C3H5Cl3MnN2 (C2/c): theory against experiment

Volume
- calculated, r²SCAN+rVV10: 13.03 Å³/atom
- lab: 13.42 Å³/atom (100 K, diffraction)